Simulation summary

Measurements on V2O3 (monoclinic, C2/c) find an ordered moment of 1.2 μB (for V, low-temperature insulating phase). r²SCAN predicts that V2O3 [Fddd, #70] has a maximum magnetic moment on an individual atom of 1.40 μB, a spontaneous magnetization of 0.00 T and a min(E_non-FM) − EFM of -76 meV per magnetic atom.
r²SCAN gives La4H7 [P-43m] (remark: the magnetic order is undecided) a maximum magnetic moment on an individual atom of 0.03 μB, a spontaneous magnetization of 0.04 T and a modulus of the electron spin polarization P(EF) of 5 %.
r²SCAN+rVV10 gives Bi2FeMoO7 [Cc] a maximum magnetic moment on an individual atom of 3.82 μB, a spontaneous magnetization of 0.00 T and a min(E_non-FM) − EFM of -52 meV per magnetic atom.
r²SCAN predicts that Mn2Cu2ZnAl [C2/m, #12] has a maximum magnetic moment on an individual atom of 4.03 μB, a spontaneous magnetization of 0.00 T, a modulus of the electron spin polarization P(EF) of 0.00 % and a min(E_non-FM) − EFM of -91 meV per magnetic atom.
As measured, LiMnO2 (Pmmn) has an ordered moment of 3.69 μB (for Mn, at 11 K, by neutron diffraction, on a powder). r²SCAN+U predicts that LiMnO2 [Pmmn, #59] has a maximum magnetic moment on an individual atom of 3.27 μB, a spontaneous magnetization of 0.00 T and a min(E_non-FM) − EFM of -93 meV per magnetic atom.
r²SCAN predicts that La3Nb2Ge2 [Pmmm, #47] has a maximum magnetic moment on an individual atom of 0.41 μB, a spontaneous magnetization of 0.06 T and a modulus of the electron spin polarization P(EF) of 17 %.
r²SCAN+U predicts that CuSiO3 [P-1, #2] (remark: the magnetic order is undecided) has a maximum magnetic moment on an individual atom of 0.75 μB, a spontaneous magnetization of 0.00 T and a min(E_non-FM) − EFM of -1 meV per magnetic atom.
r²SCAN gives Ce2YH6 [I4/mmm, #139] (remark: the magnetic order is undecided) a maximum magnetic moment on an individual atom of 0.91 μB, a spontaneous magnetization of 0.00 T, a modulus of the electron spin polarization P(EF) of 0.00 % and a min(E_non-FM) − EFM of -2 meV per magnetic atom.
r²SCAN+rVV10 predicts that NiHfSe4 [P2/m] has a maximum magnetic moment on an individual atom of 1.10 μB, a spontaneous magnetization of 0.02 T and a modulus of the electron spin polarization P(EF) of 16 %.
In experiments on MnS (α, Fm-3m), the ordered moment is 5 μB (for Mn, 4.2 K). r²SCAN+rVV10 predicts that MnS [R-3m, #166] has a maximum magnetic moment on an individual atom of 4.01 μB, a spontaneous magnetization of 0.00 T and a min(E_non-FM) − EFM of -281.5 meV per magnetic atom.
r²SCAN gives HfMnZn2 [R3m, #160] a maximum magnetic moment on an individual atom of 3.97 μB, a spontaneous magnetization of 0.32 T, a modulus of the electron spin polarization P(EF) of 19 % and a min(E_non-FM) − EFM of -109 meV per magnetic atom.
r²SCAN gives Mg4VO5 [I4/m, #87] a maximum magnetic moment on an individual atom of 2.17 μB, a spontaneous magnetization of 0.00 T and a min(E_non-FM) − EFM of -52 meV per magnetic atom.